* KNaCu2Te2 (#164), point defect Bi(Te), 1-in-8 replacement: PBEsol+D3(BJ) (remark: doubtful) computed widest gap near the Fermi level 0.258 eV
* GaAl3N3P (#8): HSE06 computed widest gap near the Fermi level 1.112 eV, computed gap between filled and empty levels 1.112 eV
* SrBiBS4 (#2): HSE12s computed widest gap near the Fermi level 2.524 eV, computed gap between filled and empty levels 2.524 eV
* Ni3V2O8 (Cmce), Nb substituting for V, 1 in 4: HSE06 computed widest gap near the Fermi level 3.514 eV, computed gap between filled and empty levels 3.514 eV, net spin moment of the cell 12 μB, largest spin moment on one atom 1.728 μB [experiment: undoped Ni3V2O8 (Kagome staircase, Cmce): band gap = 2.29 eV (single crystal, 300 K, optical absorption)]
* stannite copper cadmium tin sulfide (#121), point defect Bi(Sn), 1-in-4 replacement: HSE06 computed widest gap near the Fermi level 0.890 eV, computed gap between filled and empty levels 0.000 eV [experiment: undoped Cu2CdSnS4 (I-42m): band gap = 1.38 eV]
* greenockite (cadmium sulfide), point defect Zr(Cd), 1-in-18 replacement: HSE06 (remark: doubtful: the moment doesn't fit the electron count, so bands are partly filled on this k-mesh) computed widest gap near the Fermi level 2.310 eV, computed gap between filled and empty levels 0.000 eV, net spin moment of the cell 1.75 μB, largest spin moment on one atom 1.051 μB [experiment: undoped CdS (P63mc): band gap = 2.5 eV]
* InN (F-43m): HSE06 computed widest gap near the Fermi level 0.532 eV, computed gap between filled and empty levels 0.532 eV [experiment: band gap = 0.61 eV (zincblende, direct)]
* 2H-gallium phosphide, point defect Rh(Ga), 1-in-18 replacement: AK13 computed widest gap near the Fermi level 1.107 eV, computed gap between filled and empty levels 0.000 eV [experiment: GaP (wurtzite, P63mc): band gap = 2.13 eV (nanostructure, 4 K)]
* NaH2S2O4 (#5), point defect Se(O) (site 3 of 4), with 12.5% selenium: HISS computed widest gap near the Fermi level 4.851 eV, computed gap between filled and empty levels 4.851 eV
* Hf3TiSe8, neutral Se vacancy (site 2 of 4) in a sheet, 36-atom cell: HSE06 computed widest gap near the Fermi level 1.146 eV, computed gap between filled and empty levels 0.388 eV
* CsCaSbCl6 (#149): HSE06 computed widest gap near the Fermi level 4.426 eV, computed gap between filled and empty levels 4.426 eV
* AgTlS (Pnma), neutral Cu interstitial, 24-atom cell: HSE06 computed widest gap near the Fermi level 1.111 eV, computed gap between filled and empty levels 0.000 eV